## ceria (ceric oxide) in Fm-3m, No. 225
PBEsol results
Hill shear modulus: 79.36 GPa
isotropic Young's modulus in the Voigt–Reuss–Hill (VRH) scheme: 209.4 GPa
C11: 355.8 GPa
C12: 111.6 GPa
C44: 59.08 GPa
observed: shear modulus = 82.7 GPa (cubic fluorite, ceramic, ultrasonic shear sound speed and XRD density), Young's modulus = 249 GPa (fluorite, polycrystal, 298 K), C11 = 403 GPa (fluorite, single crystal, 298 K), C12 = 105 GPa (Brillouin scattering), C44 = 60 GPa (Brillouin scattering)

## YSc6N7 in R-3m, No. 166
PET-OMat-S (machine-learned potential) results
Hill shear modulus: 143.2 GPa
isotropic Young's modulus in the Voigt–Reuss–Hill (VRH) scheme: 342.2 GPa
C11: 380.5 GPa
C12: 94.72 GPa
C13: 84.41 GPa
C33: 394.8 GPa

## GeSSe in P3m1
PET-MAD-S 1.6+D3(BJ) (machine-learned potential) results
Hill shear modulus: 19.92 GPa
isotropic Young's modulus in the Voigt–Reuss–Hill (VRH) scheme: 51.38 GPa
C11: 128.9 GPa
C12: 57.19 GPa
C13: 12.18 GPa
C33: 36.22 GPa

## Mg4Hf2SnSiN8 in P1, No. 1
SevenNet-0+D3(BJ) (machine-learned potential) results
Hill shear modulus: 56.88 GPa
isotropic Young's modulus in the Voigt–Reuss–Hill (VRH) scheme: 150.7 GPa
isotropic Poisson ratio (VRH): 0.324
isotropic aggregate V_P: 6.205 km/s
v_t (polycrystal): 3.164 km/s
Debye characteristic temperature from elastic data: 448.6 K

## wurtzite gallium monophosphide
PBEsol results
Hill shear modulus: 52.02 GPa
isotropic Young's modulus in the Voigt–Reuss–Hill (VRH) scheme: 129.5 GPa
C11: 160.5 GPa
C12: 53.67 GPa
C13: 36.04 GPa
observed: GaP (F-43m): Young's modulus = 142 GPa; GaP (zincblende, F-43m): shear modulus = 58 GPa (isotropic polycrystal average)

## PbSi5C6 in P3m1, No. 156
PET-MAD-S 1.6 (machine-learned potential) results
Hill shear modulus: 137.5 GPa
isotropic Young's modulus in the Voigt–Reuss–Hill (VRH) scheme: 330.7 GPa
C11: 392.2 GPa
C12: 98.98 GPa
C13: 61.99 GPa
C33: 436.9 GPa

## CuAu-type InGaAs2
PET-OMat-S (machine-learned potential) results
Hill shear modulus: 28.92 GPa
isotropic Young's modulus in the Voigt–Reuss–Hill (VRH) scheme: 73.15 GPa
C11: 96.83 GPa
C12: 20.14 GPa
C13: 38.07 GPa
C33: 79.62 GPa

## Cu2MgHfSe4 in P-3m1, No. 164
MACE-MPA-0 (machine-learned potential) results
Hill shear modulus: 10.37 GPa
isotropic Young's modulus in the Voigt–Reuss–Hill (VRH) scheme: 29.14 GPa
C11: 54.77 GPa
C12: 31.37 GPa
C13: 44.69 GPa
C33: 185.7 GPa